Computed values

According to OFR2, Al3GeSc2Si (P-1) (P-1-ordered, unlike-pair fraction 100%) (remark: doubtful: it includes the strain energy of another functional's geometry) has an energy relative to the Cm ordering of 0.630 meV/atom.
According to hybrid DFT (HSE06), Ga4InP4Sb (Imm2) has a ΔE_f of -0.37 eV per atom.
At the GFN1-xTB (tight binding) level, GeSi5 (R32) shows a second-order elastic constant C44 of 33.75 GPa, a Voigt-Reuss-Hill Poisson ratio ν_VRH of 0.276, a calculated Vickers hardness (empirical relation) of 6.513 GPa, a longitudinal wave velocity of the polycrystalline aggregate of 7.274 km s⁻¹, a S-wave velocity of the polycrystalline material of 4.046 km s⁻¹ and a Debye temperature derived from elastic moduli of 476.1 K.
At the DFT (r2SCAN) level, D022 Al3V ([100], [001] shear strain component = +1.2%) shows a near-Fermi-level density of states (DOS, window half-width ≈ 0.2 eV) of 0.214 states/eV per atom, an average electron speed at the Fermi level of 2.032 10⁵ m/s, a strain energy E_s of 0.749 meV/atom and a shear stress τ of 1.395 GPa.
At the WC level, CMn2 (Pnnm) (+1.6% [010] uniaxial strain) shows a near-Fermi-level density of states (DOS, window half-width ≈ 0.2 eV) of 1.240 states/eV per atom, a spin polarization near E_F of 41.15 %, a largest atomic spin magnetic moment of 1.500 μB, a magnetocrystalline anisotropy per atom (positive favours an easy axis over an easy plane) of -0.101 meV/atom, a magnetocrystalline anisotropy constant K (K > 0 for an easy axis) of -1.716 MJ/m³ and a m_L (most magnetic element) of 0.014 μB.
At the DFT (r2SCAN) level, CoFe2Zn (P4mm) shows a near-Fermi-level density of states (DOS, window half-width ≈ 0.2 eV) of 0.311 states/eV per atom, an average electron speed at the Fermi level of 5.206 10⁵ m/s, a spin polarization near E_F of -1.96 % and a largest atomic spin magnetic moment of 2.867 μB.
According to DFT (r2SCAN), Co4NiPt (P-6m2) has a bulk modulus of 227 GPa.
At the EAM (force field) level, Co2Fe9Pt (P4/mmm) shows a second-order elastic constant C44 of 127.2 GPa, a Voigt-Reuss-Hill Poisson ratio ν_VRH of 0.319, a longitudinal wave velocity of the polycrystalline aggregate of 5.598 km s⁻¹, a S-wave velocity of the polycrystalline material of 2.889 km s⁻¹ and a Debye temperature derived from elastic moduli of 426.5 K.
At the PET-OMat-S (machine-learned potential) level, MgPbSnTe3 (P3m1) (+3% uniaxial strain along [0001]) shows a V/N of 32.0 Å³ per atom.
According to DFT (r2SCAN), BaCeMn2O6 (P4/mmm) has a calculated VBM–CBM gap of 0.00 eV.
According to DFT-PBEsol, BaSrIn4O8 (Pm) (at 4 GPa) has an electron band mass of 0.31 m₀.
At the DFT (r2SCAN) level, Ga4TaNb3O16 (C2) (-2.4% uniaxial strain along [001]) (remark: doubtful) shows a harmonic mean of the directional hole effective masses of 1.661 m₀.
At the r2SCAN+D3(BJ) level, C26H18Se2 (P-1) (pressure: 0.5 GPa) shows a cell parameter a of 9.778 Å, a lattice parameter b of 10.20 Å, a lattice constant c of 10.88 Å, a ρ of 1.766 g cm⁻³, a mean nearest-neighbor separation of 1.171 Å and a smallest first-neighbour distance of selenium of 1.911 Å. As measured, C26H18Se2 (P-1) has a = 10.598, b = 11.575, c = 9.947 Å (single crystal, 292.2 K, single-crystal X-ray diffraction, on the paper's own axes).
According to r2SCAN+rVV10, Pd2RuSc4Zn (R-3m) has a ΔE_f of -0.74 eV per atom.
According to SevenNet-l3i5 (machine-learned potential), Fe3Hf4Pt (Pmmm) has a ΔE_f of -0.52 eV per atom.
According to HSE06+D3(BJ), Br22C10 (P-1) (-0.8% biaxial strain parallel to (100)) has a V/N of 24.3 Å³ per atom.
At the DFT (r2SCAN) level, Ba2BiO9ScSn2 (Cmmm) (at the lattice parameters of Ba2ScBiPb2O9) shows a calculated VBM–CBM gap of 2.28 eV.
At the hybrid DFT (HSE06) level, Ca2O6PdZr (Fm-3m) shows a calculated lowest direct band-gap energy E_dir of 3.361 eV.
According to r2SCAN+rVV10, InBiSe2 (R3m) (+0.5% uniaxial strain along [1-100]) has a V/N of 29.3 Å³ per atom.
According to DFT-PBEsol, Ag3CeSb2 (P-3m1) has a net magnetization of 0.16 μB/atom.
At the r2SCAN+rVV10 level, S3Sn2Te3V (P3m1) shows a V/N of 26.0 Å³ per atom.
At the vdW-DF3-opt1 level, Co4Ta5W (P4/mmm) shows a V/N of 14.4 Å³ per atom.
According to DFT (r2SCAN), Al8CuGd2Ge4Pt (C2/m) has a V/N of 19.3 Å³ per atom.
At the MS-B86bl level, LuHBrI (P-3m1) shows a harmonic mean of the directional hole effective masses of 0.969 m₀.
According to hybrid DFT (HSE06), BaPPt2 (I41/amd) (+1.5% biaxial strain parallel to (110)) has a V/N of 26.4 Å³ per atom.
At the hybrid DFT (HSE06) level, F4KO2OsRb (Cm) shows a V/N of 16.4 Å³ per atom.
According to DFT (LDA), Mo6Nb3TaW2 (Immm) (remark: doubtful: it includes the strain energy of another functional's geometry) has a ΔE_f of -0.06 eV per atom.
At the DFT-PBEsol level, Cu2MnNi5 (I4/mmm) shows a cell parameter a of 3.525 Å, a lattice constant c of 13.89 Å, a ρ of 9.144 g cm⁻³ and a mean nearest-neighbor separation of 2.465 Å.
At the HSE06+D3 level, Bi2Li2O2SSe (P4mm) shows a V/N of 16.6 Å³ per atom.
At the DFT-PBEsol level, MgRh2S4 (Fd-3m) shows an electron band mass of 0.34 m₀.
According to PET-OMat-S (machine-learned potential), Mg2Pt3Si (R-3m) (remark: without LO-TO splitting) has a highest Γ-point phonon frequency of 364 cm⁻¹.
At the DFT (r2SCAN) level, In3S2SeTe (P1) shows a V/N of 25.4 Å³ per atom.